Within DFT-r2SCAN, YRh3 in P6_3/mmc is found to have a D_calc of 9.65 g/cm^3, a signed distance to the hull of all other phases (positive above) of -18 meV/atom, a cohesive energy E_c of 5.71 eV per atom and a density of states at the Fermi energy of 0.81 per eV per atom.

The (110) facet of Lu2BC2 in I4/mmm was studied in DFT-r2SCAN, where its specific surface energy equals 1.34 J m-2.

TiV2O7 in Pa-3 was studied in DFT-r2SCAN, where its D_calc equals 2.77 g/cm^3, its signed distance to the hull of all other phases (positive above) equals -18 meV/atom and its cohesive energy E_c equals 6.14 eV per atom.

Within r²SCAN+rVV10, Th4Ge3S in R-3m is found to have a net magnetization of 0.00 μ_B/atom.

The (111) facet of Ba2ZnTeO6 in Fm-3m was studied in DFT-r2SCAN, where its specific surface energy equals 0.96 J m-2.

Sc3TiNi4 in P4/mmm was studied in DFT-r2SCAN, where its D_calc equals 5.76 g/cm^3, its signed distance to the hull of all other phases (positive above) equals 23 meV/atom, its cohesive energy E_c equals 4.86 eV per atom and its density of states at the Fermi energy equals 0.64 per eV per atom.

In2V2O7 in Fd-3m was studied in DFT-HSE06, where its calculated E_g^dir equals 2.64 eV.

Ca3Nb4O12F2 in R-3m was studied in DFT-HSE06, where its calculated E_g^dir equals 4.53 eV.

Within anisotropic Eliashberg theory in r²SCAN, YZr2Ru3 in P4/mmm is found to have an anisotropic Eliashberg Tc with the r2SCAN functional (incl. SOC correction, if any) of 0.0 K.

ScIn2Se4 in R-3m was studied in DFT-r2SCAN, where its relative spread of the superconducting gap over the Fermi surface (r2SCAN, with any SOC correction) equals 52 %, its r2SCAN London penetration depth λ_L in the clean limit, including any SOC correction equals 136 nm, its ξ_0 (clean limit, r2SCAN + any SOC correction) equals 24 nm, its λ × mean-squared phonon energy from r2SCAN (SOC correction included, if any) equals 121 meV² and its logarithmic average phonon frequency ω_log in r2SCAN, including any spin-orbit correction equals 6.5 meV.

Y4Al2O in I4/mmm (element: O) was studied in r²SCAN, harmonic, where its lowest Γ-point optical phonon frequency (r2SCAN, negative if imaginary) equals 93 cm^-1, its highest Γ-point phonon frequency without LO-TO splitting (r2SCAN) equals 443 cm^-1, its lowest cell-doubling phonon frequency (r2SCAN, negative if imaginary) equals 38 cm^-1, its largest-magnitude imaginary frequency in the r2SCAN phonon spectrum (shown as negative, 0 if none) equals 0 cm^-1, its maximum phonon wavenumber at the r2SCAN level equals 480 cm^-1 and its average phonon frequency (r2SCAN) equals 183 cm^-1.

Mg4TeSe2S in Pmn2_1 was studied in r²SCANh, where its V/N equals 26.9 A^3/atom.

Within DFT-r2SCAN, NaV2O4 in Pmmn is found to have a V/N of 11.8 A^3/atom. In experiments on NaV2O4 (C2/c), the volume is 11.58 Å³/atom (293 K, diffraction).

Rb2Sn(OH)6 in R-3 was studied in DD-r²SCANH with spin-orbit coupling, where its calculated band-gap energy equals 7.99 eV.

Mg3Pd4Bi in R-3m was studied in DFT-r2SCAN, where its a* − b* equals -0.8.

Ti2Si2O7 in C2/m was studied in DFT-r2SCAN, where its compression modulus equals 175 GPa.

Ti2NbSb in P4/mmm was studied in DFT-PBEsol, where its electrical resistivity of a square nanowire 8 nm wide at room temperature equals 32.0 micro-ohm cm.

Sc2Rh5ZnB2 in P4/mbm was studied in r²SCAN+rVV10, where its formation energy per atom equals -0.88 eV per atom.

Within r²SCAN with independent particles and HSE06's gap, at 1550 nm, PdPS in Pbcn (gap: HSE06, wavelength: 1550, thickness: 500) is found to have a real part of the refractive index at 1550 nm (provided the direct gap exceeds the photon energy) of 3.356 and a birefringence at 1550 nm (if below the direct band gap) of 0.673.

LaIrSn in P-62m was studied in DFT-r2SCAN, where its calculated band-gap energy equals 0.00 eV.

Within DFT-r2SCAN, CaSeO4 in Pbcn is found to have an a-axis lattice thermal conductivity at room temperature (r2SCAN, phonon BTE) of 4.94 W/mK, a lattice thermal conductivity along the b axis at room temperature (BTE, r2SCAN) of 2.42 W/mK, a c-axis lattice thermal conductivity at room temperature from the Boltzmann transport equation with r2SCAN of 6.35 W/mK, a Λ_50 at room temperature (phonon BTE, r2SCAN) of 20.3 nm, a directionally averaged lattice thermal conductivity κ_l at room temperature for a monoisotopic composition (Peierls–Boltzmann equation, r2SCAN) of 4.63 W/mK and a Γ_4ph/Γ_total of heat-carrying phonons at room temperature (r2SCAN, BTE) of 4.0 %.

LaNiB3O7 in Cmme was studied in r²SCAN+U, where its calculated band-gap energy equals 3.93 eV.

Cs3BiO3 in P2_13 was studied in DFT-HSE06, where its calculated band-gap energy equals 4.29 eV.

Within DFT-r2SCAN, In2TeO6 in P4_2/mnm is found to have a calculated band-gap energy of 1.36 eV.